First-principles data

MACE-MPA-0 (machine-learned potential) predicts that hcp Co (P63/mmc) has an atomic volume of 11 Å^3/atom. As measured, it has a volume of 11.08 Å³/atom (diffraction).
MACE-MPA-0 (machine-learned potential) gives K2 O8 Sc1 Ta2 (P4/mmm) an atomic volume of 16 Å^3/atom.
PET-OMAD-S (machine-learned potential) predicts that Ge1 Hf4 O16 Si1 Sn2 (P-4m2) (-2% uniaxial strain parallel to [100]) (remark: doubtful: the cells may differ in a second way, such as a distortion that only some of them made, so their differences needn't come from the stated change) has an atomic volume of 12 Å^3/atom.
PBE gives Mg1 O2 Zn1 (Cm) (ordered, space group Cm, 44% unlike pairs) an atomic volume of 12 Å^3/atom.
CHGNet 0.3.0 (machine-learned potential) gives ZrMoC2 (R-3m) (-2.4% uniaxial strain along [0001]) an atomic volume of 12 Å^3/atom.
r2SCAN gives La1 Nb1 O6 Pb2 (Pmm2) an atomic volume of 17 Å^3/atom.
LDA predicts that N4 Nb2 Ta1 Zr1 (P3m1) ((0001) biaxial strain, ε = +2.4%) has an atomic volume of 11 Å^3/atom.
PBE predicts that Cu1 Na2 Nb1 O4 (P-6m2) (P = 1.5 GPa) has an atomic volume of 13 Å^3/atom.
PBEsol gives Nb1 Si2 Ti1 (Immm) (-1.2% uniaxial strain parallel to [010]) an atomic volume of 15 Å^3/atom.
LDA predicts that Ge1 Te1 Zr1 (P4/nmm) has an atomic volume of 21 Å^3/atom. In the lab, it shows a volume of 21.42 Å³/atom (diffraction).
PBE predicts that Ga1 Sb1 has an atomic volume of 30 Å^3/atom.
GFN1-xTB (tight binding) predicts that TaSi3C2Ge2 (Cmm2) (at 5 GPa) has an atomic volume of 15 Å^3/atom.
PET-OMAD-S (machine-learned potential) gives Ag3VO4 (P-1) (+3% biaxial strain in the (001) plane) an atomic volume of 14 Å^3/atom. As measured, unstrained Ag3VO4 (C2/c) has a volume of 14.58 Å³/atom (100 K, diffraction).
PBEsol predicts that Ge7 Sn1 (P3m1) ((0001) biaxial strain, ε = +3%) has an atomic volume of 26 Å^3/atom.
PET-MAD-S 1.6 (machine-learned potential) gives F5 Li3 Na2 (I4/mmm) ((001) biaxial strain, ε = -1.5%) an atomic volume of 10 Å^3/atom.
PBE predicts that Ga1 In1 O6 Sc2 (Cm) (+1.5% uniaxial strain parallel to [010]) has an atomic volume of 13 Å^3/atom.
PBEsol gives Al2 N5 Sc3 (R-3m) an atomic volume of 10 Å^3/atom.
PBE+D4 predicts that H2 La1 (P4_2/mnm) has an atomic volume of 16 Å^3/atom. Experiment gives H2 La1 (Fm-3m) a volume of 15.09 Å³/atom (diffraction).
r2SCAN gives Nb3 O8 W1 (Cmmm) (P = 9 GPa) an atomic volume of 11 Å^3/atom.
PBEsol gives Ge9 Pb1 (Imm2) an atomic volume of 24 Å^3/atom.
WC gives C2 Hf1 Si1 (P6_3mc) (P = 7.5 GPa) an atomic volume of 13 Å^3/atom.
rev-vdW-DF2 gives orthorhombic GeTe ((001) biaxial strain, ε = +1%) an atomic volume of 27 Å^3/atom. Experimentally, unstrained GeTe (Fm-3m) has a volume of 27.16 Å³/atom (diffraction).
LAK gives Ge1 N4 Sn2 (P2_1/m) an atomic volume of 16 Å^3/atom.
PBE+U predicts that K2ZnMnF7 (Imma) has an atomic volume of 15 Å^3/atom.
PBE+D4 gives Al1 N1 an atomic volume of 10 Å^3/atom. When it is measured, the volume is 10.43 Å³/atom (diffraction).
MACE-MPA-0 (machine-learned potential) gives Bi1 Ge1 Mg10 (C2) an atomic volume of 23 Å^3/atom.
SevenNet-0+D3(BJ) (machine-learned potential) gives SrBaZr2O6 (Amm2) an atomic volume of 15 Å^3/atom.
GFN1-xTB (tight binding) predicts that zinc-blende GaN (+0.75% uniaxial strain parallel to [001]) has an atomic volume of 13 Å^3/atom. Measurements on unstrained GaN (P63mc) find a volume of 11.52 Å³/atom (diffraction).
LDA gives 1T-SnSe2 (P-3m1) an atomic volume of 25 Å^3/atom. Measurements on it find a volume of 25.73 Å³/atom (diffraction).
PBEsol gives Ge2 N4 Si1 (I-42d) ((100) biaxial strain, ε = -1.5%) an atomic volume of 11 Å^3/atom.
PBEsol gives Bi1 Hf2 Li1 O6 (I-42m) (P = 8 GPa) an atomic volume of 12 Å^3/atom.
WC predicts that Ag1 La1 O3 (Pm-3m) has an atomic volume of 13 Å^3/atom.